DFT results

- hexagonal Ti2ZrC [P63/mmc, #194]: r2SCAN volume 15.6 Å³ per atom
- rhombohedral Ga2Al2BP5 [R3m, #160]: GFN1-xTB (tight binding) volume 20.0 Å³ per atom
- hexagonal RuGe [P6/mmm, #191]: MACE-MPA-0 (machine-learned potential) volume 16.7 Å³ per atom
- PtCd5 [P-6m2]: rVV10 volume 21.3 Å³ per atom
- monoclinic CaCu2Sn2 [C2/m, #12]: AM05 volume 20.9 Å³ per atom
- LiGaS2 [I-42d]: HSEsol volume 19.5 Å³ per atom; vs experiment: LiGaS2 (Pna21): volume = 19.90 Å³/atom (diffraction)
- Zr3S5Te [P3m1], +3% uniaxial strain along [11-20]: r2SCAN+D3(BJ) volume 24.4 Å³ per atom
- 1T-PdSe2 [P-3m1, #164]: r2SCAN+D3(BJ) volume 19.7 Å³ per atom; vs experiment: PdSe2 (Pbca): volume = 21.20 Å³/atom (diffraction)
- monoclinic ordered Si0.5Sn0.25Ge0.25 [Cc, #9], +2% uniaxial strain along [001]: SevenNet-0 (machine-learned potential) volume 24.6 Å³ per atom
- hexagonal VAl2 [P6/mmm, #191]: TM volume 14.4 Å³ per atom
- orthorhombic MgHgCdS3 [Imm2, #44]: r2SCAN+D3(BJ)-ATM volume 24.3 Å³ per atom
- cubic CaPdF6 [Fm-3m, #225]: r2SCAN volume 17.8 Å³ per atom; vs experiment: CaPdF6 (R-3): volume = 14.18 Å³/atom (diffraction)
- monoclinic ZrSn3Te7Se [Pm, #6]: rVV10 volume 32.6 Å³ per atom
- YFBr2 [Immm]: vdW-DF volume 30.8 Å³ per atom
- tetragonal Mg2Ni [I4/mcm, #140]: SevenNet-l3i5 (machine-learned potential) volume 17.2 Å³ per atom; vs experiment: Mg2Ni (P6222): volume = 17.25 Å³/atom (diffraction)
- C49 ZrSi2: WC volume 16.5 Å³ per atom; vs experiment: volume = 16.71 Å³/atom (diffraction)